{"formula": "Hf4Au3AlN2 (0001) surface", "sg": "P-3m1", "xc": "r2SCAN meta-GGA", "remark": "on (0001), with the saddle 0.39 eV below the gas", "barrier to splitting gaseous H2O in r2SCAN [eV]": 0.00}
{"formula": "YHfSb", "sg": "I4/mmm", "xc": "r2SCAN meta-GGA", "density [g/cm³]": 8.62, "energy above competing phases [meV/atom]": 100, "cohesive energy [eV/atom]": 5.18, "states at Fermi level [per eV per atom]": 0.86}
{"formula": "ordered Ta0.5Nb0.5N (10-12) surface", "sg": "P-6m2", "xc": "r2SCAN meta-GGA", "surface energy [J/m2]": 3.19}
{"formula": "tetragonal BiOBr", "xc": "HSE06 hybrid DFT", "calculated band gap [eV]": 3.08, "experiment": "band gap 2.92 eV (experimental value quoted from Springer Materials)"}
{"formula": "alpha-Cr2O3", "xc": "r2SCAN meta-GGA", "net magnetic moment [μB/atom]": 0.00}
{"formula": "ZrVC2", "sg": "P6_3/mmc", "xc": "r2SCAN meta-GGA", "largest atomic moment [μB]": 0.50, "magnetisation [T]": 0.18, "size of the spin polarisation at Fermi level [%]": 5, "lead of parallel spins over the best other order [meV per magnetic atom]": 15}
{"formula": "LiTi3S6", "sg": "P-3m1", "xc": "r2SCAN+rVV10", "shear modulus [GPa]": 35, "Young's modulus [GPa]": 85}
{"formula": "Cs2SiP2", "sg": "Ibam", "xc": "r2SCAN meta-GGA", "bulk modulus [GPa]": 20}